Computed values

## ZrGaAl2 (I4/mmm), at p = 15 GPa
MACE-MPA-0 (machine-learned potential) results
cell volume per atom: 15.3 Å3/atom

## Ba2PdCuP2 (Amm2)
PET-OMat-S (machine-learned potential) results
cell volume per atom: 24.3 Å3/atom

## BaLu2O4 (Cmcm)
MACE-MPA-0 (machine-learned potential) results
cell volume per atom: 15.2 Å3/atom

## Hf5ZrO3 (P31m)
vdW-DF2 results
cell volume per atom: 16.5 Å3/atom

## Pb2SnSe3 (P-3m1)
DFT-LDA results
cell volume per atom: 26.8 Å3/atom

## Ba2TaSnO6 (P4/mmm), +0.75% uniaxial strain along [110]
DFT (r2SCAN) results
cell volume per atom: 14.6 Å3/atom

## orthorhombic Cu2GeSe3, biaxial ε∥ = -1%, (001) plane
PET-MAD-S 1.6 (machine-learned potential) results
cell volume per atom: 21.5 Å3/atom
observed: unstrained Cu2GeSe3 (Cc): volume = 21.48 Å³/atom (293 K, diffraction)

## PtTe2 (P-3m1), uniaxial strain ε = -1% along [11-20]
hybrid DFT (HSE06) results
cell volume per atom: 25.2 Å3/atom
observed: unstrained PtTe2 (P-3m1): volume = 24.43 Å³/atom (diffraction)

## hexagonal LiO (P63/mmc), -1% uniaxial strain along [11-20]
PET-OMAD-S+D3(BJ) (machine-learned potential) results
cell volume per atom: 7.6 Å3/atom
observed: unstrained LiO (P63/mmc): volume = 8.47 Å³/atom (diffraction)

## YSc2GaN4 (Cmmm), biaxial ε∥ = -2.4%, (001) plane
PET-OMat-S (machine-learned potential) results
cell volume per atom: 11.5 Å3/atom

## CaSb2 (P2_1/m)
PET-OMat-S (machine-learned potential) results
cell volume per atom: 29.1 Å3/atom

## ZrCuGe2 (P4/nmm)
r2SCAN+rVV10 results
cell volume per atom: 16.3 Å3/atom